First-principles data

monoclinic Ca(OH)I in C2/m, No. 12 | r2SCAN+rVV10 | atomic volume 20.6 Å³/atom
monoclinic Cs4BrClF2 in P2/m, No. 10 | r2SCAN+rVV10 | atomic volume 33.9 Å³/atom
Cs2Mn3PuF12 in C2/m | r2SCAN+U | atomic volume 18.2 Å³/atom
orthorhombic ZrFe in Cmcm, No. 63 | DFT (r2SCAN) | atomic volume 17.5 Å³/atom
K2NaPaSe4 in P2/m | r2SCAN+rVV10 | atomic volume 29.2 Å³/atom
orthorhombic NdFeO3 | r2SCAN+U | atomic volume 11.9 Å³/atom; vs lab value: volume = 11.82 Å³/atom (293 K, diffraction)
BaGa2Ge2 in Cmcm | DFT (r2SCAN) | atomic volume 24.2 Å³/atom
tetragonal Ag5ZnGa8 in I-4, No. 82 | DFT (r2SCAN) | atomic volume 18.2 Å³/atom
CuMg2Co3O8 in R3m | r2SCAN+U | atomic volume 9.6 Å³/atom
tetragonal Al2TeS4 in I4/m, No. 87 | DFT (r2SCAN) | atomic volume 23.9 Å³/atom
trigonal Cr2TaO6 in P-31m, No. 162 | r2SCAN+U | atomic volume 10.1 Å³/atom
CoSO4 in F-43m | r2SCAN+U | atomic volume 20.2 Å³/atom; vs lab value: CoSO4 (Pnma): volume = 11.45 Å³/atom (diffraction)
trigonal Sr3Mn2Cu2As4 in P-3m1, No. 164 | DFT (r2SCAN) | atomic volume 22.7 Å³/atom
tetragonal ScCo2RhC in P4/mmm, No. 123 | DFT (r2SCAN) | atomic volume 12.1 Å³/atom
tetragonal Co2PaUO8 in I-4m2, No. 119 | r2SCAN+U | atomic volume 13.1 Å³/atom
VCoNiZn in F-43m | DFT (r2SCAN) | atomic volume 11.7 Å³/atom
triclinic C16H10O2S in P-1, No. 2 | r2SCAN+rVV10 | atomic volume 10.2 Å³/atom
RbTl2ZnBr5 in I4/mcm | r2SCAN+rVV10 | atomic volume 31.5 Å³/atom
NaMg2MnBr8 in P2/m | r2SCAN+U+rVV10 | atomic volume 26.7 Å³/atom
tetragonal HfTi4In3 in P4/mmm, No. 123 | DFT (r2SCAN) | atomic volume 19.4 Å³/atom
monoclinic MgRuZn3 in P2/m, No. 10 | DFT (r2SCAN) | atomic volume 14.5 Å³/atom
orthorhombic FeNi2P in Pnma, No. 62 | DFT (r2SCAN) | atomic volume 11.3 Å³/atom
tetragonal LuCo4B4 in P4_2/nmc, No. 137 | DFT (r2SCAN) | atomic volume 9.4 Å³/atom
CsAmI6 in R-3m | r2SCAN+rVV10 | atomic volume 45.5 Å³/atom